DFT results

In experiments on InPS4 (I-4), the band gap is 3.44 eV. Calculations on InPS4 (I-4, no. 82) (on the r2SCAN structure) with G₀W₀@r2SCAN yield a calculated minimum direct band gap of 4.15 eV.
As measured, TlBr (Pm-3m) has a smallest direct gap of 3.05 eV (optical). With B3LYP, we obtain for CsCl-type TlBr (Pm-3m, no. 221) (on the r2SCAN+rVV10 structure) a calculated minimum direct band gap of 2.97 eV.